Simulation summary

Formula	Symmetry	Case	Theory	Remark	Result	measured
cubic RbPbI3	Pm-3m	2 GPa	LDA	-	lattice parameter a 5.957 Å; crystallographic density Dx 5.289 g/cm³; ⟨dNN⟩ 3.225 Å; mean bond length between the Rb site and its 12 nearest neighbours 4.212 Å	-
monoclinic InAlO3	Cm	-1% equibiaxial strain in (001)	GGA-PBEsol	-	lattice parameter a 11.94 Å; cell length b 3.109 Å; lattice parameter c 5.946 Å; crystallographic density Dx 5.742 g/cm³; ⟨dNN⟩ 1.899 Å; minimum first-shell coordination distance d_min of O 1.778 Å	-
trigonal Ga2AlPAs2	P3m1	+1.5% equibiaxial strain in (11-20)	r²SCAN	-	CBM effective mass 0.09 mₑ	-
orthorhombic ZrGe3O8	C222	using the ZrTi3O8 cell parameters	r²SCAN	-	calculated electronic band gap 2.4 eV	-
rhombohedral CuBiTe2	R-3m	1.5 GPa	PET-OMAD-S (machine-learned potential)	-	volume 25 Å³/atom	-
Cs2AgSbCl6 double perovskite	Fm-3m	-1.5% biaxial strain in the (001) plane	GGA-PBE	-	volume 32 Å³/atom	unstrained Cs2AgSbCl6 (Fm-3m): volume = 30.32 Å³/atom (213 K, diffraction)
rhombohedral Hg2BiCl	R3m	0.5 GPa	LAK	-	average DOS within approximately ±0.2 eV of the Fermi level 0.192 states/eV per atom	-
trigonal WSeTe	P-3m1	-	MACE-MPA-0 (machine-learned potential)	doubtful: it includes the strain energy of another functional's geometry	E_form -0.3 eV atom⁻¹	-
GaAlNAs	Pmm2	-2% uniaxial strain along [001]	GGA-PBE	-	calculated electronic band gap 0.0 eV	-
rutile GeO2	P42/mnm	-1% equibiaxial strain in (001)	GGA-PBEsol	-	lattice parameter a 4.382 Å; lattice parameter c 2.906 Å; crystallographic density Dx 6.228 g/cm³; ⟨dNN⟩ 1.887 Å; minimum first-shell coordination distance d_min of Ge 1.887 Å; first-shell Ge bond distance (max.) 1.894 Å	unstrained GeO2 (C4 (rutile) type, P42/mnm): a = 4.4, c = 2.87 Å; unstrained GeO2 (tetragonal, P42/mnm): density = 6.24 g/cm³
monoclinic HgZnS2	Cm	+1.6% equibiaxial strain in (001)	r²SCAN	-	CBM effective mass 0.11 mₑ	-
hexagonal CaIn2	P63/mmc	-	GGA-PBE	-	average DOS within approximately ±0.2 eV of the Fermi level 0.167 states/eV per atom	-
trigonal Zr3CN2	P-3m1	-	GGA-PBEsol	-	volume 12 Å³/atom	-
NiO8I2	-	sheet	GGA-PBEsol	-	electron affinity 7.2 eV	-
tetragonal SrHfO3	I4/mcm	+0.75% uniaxial strain along [100]	GGA-PBE	-	volume 14 Å³/atom	-
cubic Mg3PbS4	Pm-3m	-	GGA-PBE	-	average DOS within approximately ±0.2 eV of the Fermi level 0.021 states/eV per atom	-